{"compound": "PbSi₃C₂Ge₂", "space_group": "P3m1, no. 156", "system": "under 4 GPa", "method": "DFT (PBE)", "V/N [A^3/atom]": 16}
{"compound": "Ba3In2O5F2", "space_group": "I4/mmm", "method": "DFT (PBE)", "V/N [A^3/atom]": 18}
{"compound": "SrAl₂HfO₆", "space_group": "P4/mmm, no. 123", "method": "PET-OMAD-S (machine-learned potential)", "V/N [A^3/atom]": 10}
{"compound": "FeSb₂O₄", "space_group": "P4₂/mbc, no. 135", "method": "DFT (PBE)", "V/N [A^3/atom]": 16, "lab value": "volume = 15.58 Å³/atom (diffraction)"}
{"compound": "PbSrNb₂O₆", "space_group": "P4/mmm, no. 123", "method": "r2SCAN meta-GGA", "V/N [A^3/atom]": 13}
{"compound": "Rb2NiTe2", "space_group": "Immm", "system": "-1% uniaxial strain along [010]", "method": "r2SCAN+rVV10", "V/N [A^3/atom]": 33}
{"compound": "SrPd₂Ge₂", "space_group": "I4/mmm, no. 139", "system": "under 8 GPa", "method": "SevenNet-0 (machine-learned potential)", "V/N [A^3/atom]": 19}
{"compound": "L10 TiGa", "system": "biaxial ε_∥ = +1.2%, (001) plane", "method": "PET-MAD-S 1.6 (machine-learned potential)", "V/N [A^3/atom]": 16}
{"compound": "Li₂Ga", "space_group": "Cmcm, no. 63", "system": "biaxial ε_∥ = +1.5%, (010) plane", "method": "DFT-LDA", "V/N [A^3/atom]": 15, "lab value": "unstrained Li2Ga (Cmcm): volume = 15.83 Å³/atom (diffraction)"}
{"compound": "Al4PAs3", "space_group": "Pmm2", "method": "r2SCAN meta-GGA", "V/N [A^3/atom]": 22}
{"compound": "ordered Sc₀.₅Ga₀.₅N", "space_group": "R-3m, no. 166", "system": "biaxial ε_∥ = -1%, (0001) plane", "method": "DFT-LDA", "V/N [A^3/atom]": 10}
{"compound": "HfTa₂TiO₈", "space_group": "Pm, no. 6", "system": "under 8 GPa", "method": "DFT (PBEsol)", "V/N [A^3/atom]": 11}
{"compound": "KRbCu2O3", "space_group": "R-3m", "method": "MACE-MPA-0 (machine-learned potential)", "V/N [A^3/atom]": 26}
{"compound": "Li5SbO5", "space_group": "C2/m", "system": "+1.5% uniaxial strain along [001]", "method": "PET-OMat-S (machine-learned potential)", "V/N [A^3/atom]": 10, "lab value": "unstrained Li5SbO5 (C2/m): volume = 9.64 Å³/atom (diffraction)"}
{"compound": "Pd₂In", "space_group": "P6₃/mmc, no. 194", "system": "under 6 GPa", "method": "PET-OMat-S (machine-learned potential)", "V/N [A^3/atom]": 16}
{"compound": "In₆N₅P", "space_group": "P3m1, no. 156", "method": "PET-OMAD-S (machine-learned potential)", "V/N [A^3/atom]": 17}
{"compound": "alpha-quartz silicon(IV) oxide", "space_group": "P3₁21, no. 152", "method": "BKS (force field)", "V/N [A^3/atom]": 13, "lab value": "volume = 12.62 Å³/atom (diffraction)"}
{"compound": "Li₂VBiO₆", "space_group": "R3, no. 146", "method": "PET-OMAD-S (machine-learned potential)", "V/N [A^3/atom]": 11}
{"compound": "Fe₂Co₂N", "space_group": "P4/mmm, no. 123", "method": "MACE-MPA-0 (machine-learned potential)", "V/N [A^3/atom]": 11}
{"compound": "ordered In₀.₅Ga₀.₅N", "space_group": "R3m, no. 160", "method": "DFT-LDA", "V/N [A^3/atom]": 13}
{"compound": "2H-Si₀.₅Ge₀.₅", "system": "[1-100] axis strained uniaxially by +2%", "method": "Tersoff (force field)", "V/N [A^3/atom]": 22}
{"compound": "La₅AgPb₃", "space_group": "P6₃/mcm, no. 193", "method": "r2SCAN meta-GGA", "V/N [A^3/atom]": 33}
{"compound": "Sn₃Si₄Ge₇", "space_group": "R3m, no. 160", "system": "biaxial ε_∥ = +0.8%, (0001) plane", "method": "DFT (PBE)", "V/N [A^3/atom]": 26}
{"compound": "wolfram (W)", "space_group": "Im-3m, no. 229", "method": "DFT (PBE)", "V/N [A^3/atom]": 16, "lab value": "volume = 15.85 Å³/atom (298 K, diffraction)"}
{"compound": "HfAu", "space_group": "Pm-3m, no. 221", "method": "DFT (PBE)", "V/N [A^3/atom]": 20}
{"compound": "CaSrHfTiO6", "space_group": "F-43m", "method": "MACE-MPA-0 (machine-learned potential)", "V/N [A^3/atom]": 13}
{"compound": "alpha-quartz germanium(IV) oxide", "space_group": "P3₂21, no. 154", "method": "DFT (PBEsol)", "V/N [A^3/atom]": 14, "lab value": "volume = 13.53 Å³/atom (diffraction)"}
{"compound": "Si₂CGe", "space_group": "P-4m2, no. 115", "method": "GFN1-xTB (tight binding)", "V/N [A^3/atom]": 16}
{"compound": "La₂GaScO₆", "space_group": "P4/mmm, no. 123", "system": "under 10 GPa", "method": "DFT (PBE)", "V/N [A^3/atom]": 12}
{"compound": "B₄Sb₃P", "space_group": "P-43m, no. 215", "method": "DFT (PBEsol)", "V/N [A^3/atom]": 16}
{"compound": "2H-tantalum disulphide", "method": "DFT-LDA", "V/N [A^3/atom]": 18, "lab value": "volume = 19.18 Å³/atom (diffraction)"}
{"compound": "silver monochloride (AgCl)", "space_group": "P6₃mc, no. 186", "method": "PET-OMat-S (machine-learned potential)", "V/N [A^3/atom]": 28, "lab value": "AgCl (Fm-3m): volume = 21.33 Å³/atom (diffraction)"}